Simulation summary

formula & symmetry & case & theory & remark & result & experimental value \\
\hline
Hf$_{2}$ZrC$_{2}$N & I4mm & - & PET-OMAD-S (machine-learned potential) & - & modulus of rigidity (Hill average) 163.7 GPa; E$_{Hill}$ 398.2 GPa; second-order elastic constant C$_{11}$ 444.6 GPa; second-order elastic constant C$_{12}$ 171.4 GPa; second-order elastic constant C$_{13}$ 86.75 GPa; second-order elastic constant C$_{33}$ 528.5 GPa & - \\
zinc-blende InP & - & biaxially strained by -1% in the (111) plane & HSE06@PBE & - & theoretical band-gap energy 1.37 eV & unstrained InP (F-43m): band gap = 1.35 eV (300 K) \\
AgNO$_{3}$ & R-3c & - & PBE+D3 & - & theoretical minimum direct band gap 1.870 eV & - \\
cubic AlSb & - & biaxially strained by +1.5% in the (001) plane & DFT-PBEsol & - & calculated density 4.175 g/cc; average nearest-neighbor distance 2.679 Å; minimum first-shell distance around Al 2.679 Å; longest center-to-vertex distance in the Al coordination polyhedron 2.679 Å; strain along the (001) plane normal -1.514 % & unstrained AlSb (F-43m): density = 4.26 g/cm³ (300 K) \\
CdPb & P4/mmm & - & DFT-r2SCAN & - & calculated density 9.865 g/cc; average nearest-neighbor distance 3.334 Å; mean interatomic distance between lead and its 12 nearest neighbouring atoms 3.365 Å; mean interatomic distance between cadmium and its 12 nearest neighbouring atoms 3.365 Å & - \\
zinc-blende AlAs & F-43m & P = 2 GPa & DFT-PBEsol & - & cell volume per atom 22.3 Å^3/atom & AlAs (F-43m) at ambient pressure: volume = 22.67 Å³/atom (diffraction) \\
MoNbSi & P3m1 & at the lattice parameters of TaNbSi & DFT-r2SCAN & - & basal-plane resistivity scaling figure of merit (ρ$_{0λ}$) 9.198 10⁻¹⁶ Ω m²; ρ$_{0}$ × λ (∥ c) 10.25 10⁻¹⁶ Ω m² & - \\
frankdicksonite (BaF$_{2}$) & - & P = 4 GPa & DFT-PBEsol & - & Poisson's ratio ν$_{H}$ in the Hill approximation 0.353; aggregate compressional wave velocity V$_{P}$ 4.671 km s⁻¹; transverse sound velocity v$_{t}$ of the polycrystalline aggregate 2.229 km s⁻¹; θ$_{D}$ from the mean sound velocity 283.9 K & BaF2 (Fm-3m) at ambient pressure: Poisson's ratio = 0.303 (295 K, Hill average of single-crystal elastic constants), Debye temperature = 282 K (from elastic constants, ultrasonic elastic constants at low temperature); BaF2 (fluorite, Fm-3m) at ambient pressure: longitudinal speed of sound = 4.35 km/s (polycrystal), transverse speed of sound = 2.284 km/s (298 K, Hill average, pulse superposition) \\
CoAl$_{3}$ & P4/mmm & - & DFT-PBE & - & second-order elastic constant C$_{13}$ 64.45 GPa; second-order elastic constant C$_{33}$ 149.2 GPa; second-order elastic constant C$_{44}$ 7.96 GPa; Poisson's ratio ν$_{H}$ in the Hill approximation 0.375 & - \\
3R-CaSi2 & R-3m & - & DFT-PBEsol & - & ab-plane electron-phonon resistivity at room temperature 40.09 μΩ·cm; phonon contribution to the c-axis resistivity at room temperature 27.68 μΩ·cm; e-ph coupling constant 0.166; electron MFP at room temperature 13.28 nm & resistivity = 33.2 μΩ cm (3-layer polytype, polycrystal, 273 K) \\
Ni2Ga3 & P-3m1 & +2% biaxial strain in the (0001) plane, other dimensions held & DFT-PBEsol & - & ρ$_{0}$ × λ (∥ c) 18.27 10⁻¹⁶ Ω m²; mean in-plane stress (negative in compression) 5.853 GPa & - \\
beta′-CdAg & - & - & DFT-r2SCAN & doubtful & average Fermi velocity 15.12 10⁵ m/s & - \\
NaCl-type ScSe & - & - & DFT-PBE & - & D(E) averaged from about 0.2 eV below to about 0.2 eV above E$_{F}$ 0.638 states/eV per atom; average Fermi velocity 6.305 10⁵ m/s & - \\
half-Heusler MgAuSn & - & - & PET-OMAD-S (machine-learned potential) & - & cell volume per atom 22.0 Å^3/atom & volume = 21.95 Å³/atom (diffraction) \\
ordered Ta$_{0.5}$Nb$_{0.5}$N & P4/mmm & - & DFT-PBEsol & - & ρ$_{0}$ × λ (∥ c) 5.082 10⁻¹⁶ Ω m² & - \\
NbIr3 & Pm-3m & - & DFT-PBEsol & - & calculated density 19.00 g/cc; average nearest-neighbor distance 2.745 Å; unit cell dimension a 3.882 Å; Nb-site bond length averaged over the 12 nearest neighbours 2.745 Å & density = 18.8 g/cm³ (L12), a = 3.893 Å (diffraction) \\
InBP$_{2}$ & P3m1 & - & PET-OMAD-S (machine-learned potential) & without LO-TO splitting & maximum zone-center phonon frequency (no LO-TO splitting) 692 cm^-1 & - \\
B4As3N & P-43m & - & DFT-PBEsol & - & calculated density 5.118 g/cc; average nearest-neighbor distance 1.836 Å; unit cell dimension a 4.506 Å; mean interatomic distance between nitrogen and its 4 nearest neighbouring atoms 1.710 Å; mean interatomic distance between arsenic and its 4 nearest neighbouring atoms 2.044 Å & - \\
wurtzite BP & - & (0001) in-plane biaxial strain of +2%, no out-of-plane cell relaxation & PET-OMAD-S (machine-learned potential) & without LO-TO splitting & maximum zone-center phonon frequency (no LO-TO splitting) 755 cm^-1 & unstrained BP (zinc blende, F-43m): highest zone-centre phonon = 794 cm⁻¹ (300 K, Raman scattering) \\
rock-salt KF & - & - & DFT (LDA) & - & Poisson's ratio ν$_{H}$ in the Hill approximation 0.293; aggregate compressional wave velocity V$_{P}$ 5.099 km s⁻¹; transverse sound velocity v$_{t}$ of the polycrystalline aggregate 2.757 km s⁻¹; θ$_{D}$ from the mean sound velocity 354.3 K & Poisson's ratio = 0.274 (298 K), longitudinal speed of sound = 4.651 km/s (rock salt, 298 K, Hill average of single-crystal constants, ultrasonic pulse), transverse speed of sound = 2.571 km/s (rock salt, 295 K, Hill average of single-crystal constants, ultrasonic pulse), Debye temperature = 328 K (NaCl structure, 298 K, from elastic constants) \\
rock-salt SrTe & - & - & DFT-PBEsol & - & modulus of rigidity (Hill average) 21.93 GPa; E$_{Hill}$ 54.63 GPa; second-order elastic constant C$_{11}$ 86.66 GPa; second-order elastic constant C$_{12}$ 10.35 GPa; second-order elastic constant C$_{44}$ 14.87 GPa; Poisson's ratio ν$_{H}$ in the Hill approximation 0.246 & - \\
ordered Ge$_{0.25}$Si$_{0.75}$ & Fmm2 & uniaxial [100] strain of +1% & GFN1-xTB (tight binding) & - & cell volume per atom 23.8 Å^3/atom & - \\
WRu$_{2}$Ag & Fm-3m & - & PET-MAD-S 1.6 (machine-learned potential) & - & frequency of the lowest Γ-point optical mode (negative values denote imaginary frequencies) 90.41 cm^-1 & - \\
B1 NaCl & - & - & DFT-PBE & - & cell volume per atom 23.3 Å^3/atom & volume = 22.43 Å³/atom (diffraction) \\